Simulation summary

## β-Ge3N4
PET-OMat-S+D3(BJ) (machine-learned potential) results
V/N: 12.5 A^3/atom

## Cu2Te [Fm-3m]
PBE+D4 results
V/N: 19.1 A^3/atom

## NaHV2O6 [R3]
PBEsol results
V/N: 10.8 A^3/atom

## beta′-ZnAg
r2SCAN results
V/N: 15.5 A^3/atom
expt.: volume 15.72 Å³/atom (diffraction)

## Li2PtGa [F-43m], biaxial ε_∥ = +1.5%, (110) plane
PBEsol results
V/N: 13.9 A^3/atom
expt.: unstrained Li2PtGa (F-43m): volume 13.97 Å³/atom (diffraction)

## CaNbO3 [Pm-3m], at 20 GPa
r2SCAN results
V/N: 11.7 A^3/atom

## ordered Hf1.5Zr0.5NbN3 [P3m1], biaxial ε_∥ = -3%, (0001) plane
PBE results
V/N: 11.1 A^3/atom

## ordered Cd0.25Mg0.25Hg0.5S0.25Te0.75 [Pmm2]
PET-OMat-S (machine-learned potential) results
V/N: 33.0 A^3/atom